Y3Th2 (R-3m); optB86b-vdW; cell volume per atom: 31.5 Å³ per atom
1T-HfSe2; r2SCAN+rVV10; cell volume per atom: 25.2 Å³ per atom
Zr3GeO8 (I-42m, no. 121); HSE; cell volume per atom: 10.9 Å³ per atom [experiment: volume 10.91 Å³/atom (diffraction)]
BaRh5P2 (Immm); r²SCAN; cell volume per atom: 16.4 Å³ per atom
TaNiPt2 (I4/mmm, no. 139); r²SCAN; cell volume per atom: 14.5 Å³ per atom
RaMg2(AsO4)2 (R-3, no. 148); r²SCAN; cell volume per atom: 13.5 Å³ per atom
Ca3Ga3Al (Imm2, no. 44); r²SCAN; cell volume per atom: 24.6 Å³ per atom
K2Nb5O9 (P4/mmm, no. 123); r²SCAN; cell volume per atom: 12.9 Å³ per atom
Bi3SbTe2 (C2/c, no. 15); rev-vdW-DF2; cell volume per atom: 33.0 Å³ per atom
Ag2CdGeTe2S2 (C2, no. 5); r²SCAN; cell volume per atom: 27.1 Å³ per atom
HfAs (P213, no. 198); r²SCAN; cell volume per atom: 18.6 Å³ per atom
InTe5 (P-1); r²SCAN; cell volume per atom: 40.8 Å³ per atom